DFT results

With HSE06, we obtain for Cd replacing Sc (Cd_Sc) in cubic Sc4C3 in I-43d (1-in-16 replacement) a theoretical widest gap near the Fermi level of 1.026 eV and a theoretical gap between filled and empty levels of 0.000 eV.

Calculations on orthorhombic Y2Sc4InN7 in Imm2 with DD-r2SCANH yield a theoretical widest gap near the Fermi level of 1.481 eV and a theoretical gap between filled and empty levels of 1.481 eV.

Calculations on Tl replacing Ga (Tl_Ga) (site 1 of 2) in monoclinic InGa3Al2As6 in C2 (1-in-12 replacement) with DD-r2SCANH yield a theoretical widest gap near the Fermi level of 1.664 eV and a theoretical gap between filled and empty levels of 1.664 eV.

With HSE06, we obtain for triclinic Ge6Si9Sb in P1 (near configuration) a theoretical widest gap near the Fermi level of 0.450 eV and a theoretical gap between filled and empty levels of 0.000 eV.

Calculations on a nanosheet of HfSeTe with HSE06 (remark: doubtful) yield a theoretical widest gap near the Fermi level of 0.517 eV and a theoretical gap between filled and empty levels of 0.517 eV.

Calculations on Zr replacing Ti (Zr_Ti) (site 1 of 2) in trigonal HfTi2SiC4 in P3m1 (1-in-8 replacement) with HISS yield a theoretical widest gap near the Fermi level of 1.853 eV and a theoretical gap between filled and empty levels of 1.853 eV.

Calculations on a neutral Se vacancy in Ca2Mn2O2SSe in P1 (32-atom cell) with LC-ωPBE yield a theoretical widest gap near the Fermi level of 6.907 eV, a theoretical gap between filled and empty levels of 6.907 eV, a net spin moment of the cell of 0.000 μB and a largest spin moment on one atom of 4.150 μB.

Calculations on a neutral vacant Li site (Va_Li) in cubic Li2CaGe in Fm-3m (simulation box of 64 atoms) with r2SCAN yield a theoretical widest gap near the Fermi level of 0.206 eV and a theoretical gap between filled and empty levels of 0.000 eV.

Calculations on Hg3S2Se in Cm with HSE06 yield a theoretical widest gap near the Fermi level of 0.252 eV and a theoretical gap between filled and empty levels of 0.252 eV.

Calculations on Ti replacing Sn (Ti_Sn) in 1T-SnSe2 in P-3m1 (1-in-9 replacement) with SCAN yield a theoretical widest gap near the Fermi level of 0.566 eV and a theoretical gap between filled and empty levels of 0.566 eV. In the lab, SnSe2 (P-3m1) shows a band gap of 1.0 eV (n-type).

Calculations on Hf2SnGeO8 in Pm with PBEsol yield a theoretical widest gap near the Fermi level of 2.118 eV and a theoretical gap between filled and empty levels of 2.118 eV.

Calculations on a neutral vacant As site (Va_As) (site 1 of 3) in trigonal Ga5AlAs6 in P31m (simulation box of 36 atoms) with HSE06 yield a theoretical widest gap near the Fermi level of 0.777 eV and a theoretical gap between filled and empty levels of 0.000 eV.

Calculations on neutral interstitial H (H_i) in rhombohedral KNa2YI6 in R3 (simulation box of 30 atoms) with revM11 yield a theoretical widest gap near the Fermi level of 6.852 eV, a theoretical gap between filled and empty levels of 6.852 eV, a net spin moment of the cell of 1 μB and a largest spin moment on one atom of 0.258 μB.

Calculations on tetragonal MgC2 in P42/mnm with RS-DDH yield a theoretical widest gap near the Fermi level of 4.435 eV and a theoretical gap between filled and empty levels of 4.435 eV.

With CAM-B3LYP, we obtain for HfSn4S2Se8 in P3m1 a theoretical widest gap near the Fermi level of 3.609 eV and a theoretical gap between filled and empty levels of 3.609 eV.

With r2SCAN, we obtain for Na substituting for Al (1-fold site) in rhombohedral Al4C3 in R-3m (25% Na) a theoretical widest gap near the Fermi level of 2.671 eV and a theoretical gap between filled and empty levels of 0.000 eV. Experiment gives undoped Al4C3 (R-3m) a band gap of 3.0 eV (approximate value).

With HSE06, we obtain for CaY2Se4 in P2/m a theoretical widest gap near the Fermi level of 1.995 eV and a theoretical gap between filled and empty levels of 1.995 eV.

Calculations on cubic SnGe4SiN8 in F-43m with PBEsol yield a theoretical widest gap near the Fermi level of 1.980 eV and a theoretical gap between filled and empty levels of 1.980 eV.

With HSE06, we obtain for Al substituting for Ga (site 4 of 5) in InGa5PAs5 in Pm (1 in 10) a theoretical widest gap near the Fermi level of 1.362 eV and a theoretical gap between filled and empty levels of 1.362 eV.

Calculations on a neutral Al antisite on the Sb site (Al_Sb) in monoclinic In3AlP3Sb in Pm (simulation box of 32 atoms) with HISS (remark: doubtful: the k-points may have missed a band edge, or a crossing of bands) yield a theoretical widest gap near the Fermi level of 0.676 eV and a theoretical gap between filled and empty levels of 0.676 eV.

With optB88-vdW, we obtain for Br replacing Se (Br_Se) (site 1 of 2) in γ-InSe in R3m (1-in-14 replacement) a theoretical widest gap near the Fermi level of 0.245 eV and a theoretical gap between filled and empty levels of 0.000 eV. Experiment gives undoped InSe (γ, R3m) a band gap of 1.25 eV (single crystal, 298 K, PL peak energy, exfoliated multilayer flake about 20 nm thick, photoluminescence).

With HISS, we obtain for rhombohedral GeAs2Te4 in R-3m a theoretical widest gap near the Fermi level of 0.569 eV and a theoretical gap between filled and empty levels of 0.569 eV.

With TM, we obtain for monoclinic Pb4SeTe3 in Pm a theoretical widest gap near the Fermi level of 0.306 eV and a theoretical gap between filled and empty levels of 0.306 eV.

Calculations on orthorhombic Pb4SSe3 in Imm2 with HSE06 yield a theoretical widest gap near the Fermi level of 0.617 eV and a theoretical gap between filled and empty levels of 0.617 eV.

With HSE06+D3(BJ), we obtain for Cl replacing Se (Cl_Se) in orthorhombic ZrGeSeTe3 in Cmc21 (1-in-6 replacement) a theoretical widest gap near the Fermi level of 0.864 eV and a theoretical gap between filled and empty levels of 0.000 eV.

With N12, we obtain for Pd replacing Li (Pd_Li) (site 2 of 3) in rhombohedral Li5HF4 in R-3m (1-in-20 replacement) a theoretical widest gap near the Fermi level of 2.963 eV and a theoretical gap between filled and empty levels of 0.000 eV.

Calculations on Bi replacing Pb (Bi_Pb) in tetragonal PbO in I4/m (1-in-12 replacement) with rev-vdW-DF2 yield a theoretical widest gap near the Fermi level of 1.155 eV and a theoretical gap between filled and empty levels of 0.000 eV. Experimentally, undoped PbO (tetragonal alpha-PbO, P4/nmm) has a band gap of 1.9 eV (optical measurement).

Calculations on neutral interstitial H (H_i) in tetragonal K2GeCl6 in I4/m (simulation box of 36 atoms) with PBEsol (remark: doubtful: the moment doesn't fit the electron count, so bands are partly filled on this k-mesh) yield a theoretical widest gap near the Fermi level of 2.060 eV and a theoretical gap between filled and empty levels of 0.000 eV.

Calculations on N substituting for P (site 1 of 2) in B7P2As3Sb2 in R3m (1 in 6) with HSE06 yield a theoretical widest gap near the Fermi level of 0.882 eV and a theoretical gap between filled and empty levels of 0.882 eV.

Calculations on a neutral vacant Li site (Va_Li) in double perovskite LiLa2MoO6 (simulation box of 40 atoms) with HSE06 yield a theoretical widest gap near the Fermi level of 2.139 eV, a theoretical gap between filled and empty levels of 1.362 eV, a net spin moment of the cell of 3 μB and a largest spin moment on one atom of 0.555 μB.

Calculations on Pt substituting for B in BN in F-43m (1 in 27) with mBEEF yield a theoretical widest gap near the Fermi level of 2.013 eV and a theoretical gap between filled and empty levels of 0.106 eV. In the lab, undoped BN (cubic, F-43m) shows a band gap of 6.5 eV (300 K).

With HSE06, we obtain for Sr replacing Ba (Sr_Ba) (site 2 of 2) in monoclinic Ba2BiNbO6 in C2/c (1-in-8 replacement) a theoretical widest gap near the Fermi level of 3.718 eV and a theoretical gap between filled and empty levels of 3.718 eV. In experiments on Ba2BiNbO6 (double perovskite, R-3), the band gap is 2.8 eV (film, 300 K, UV-vis-NIR absorption).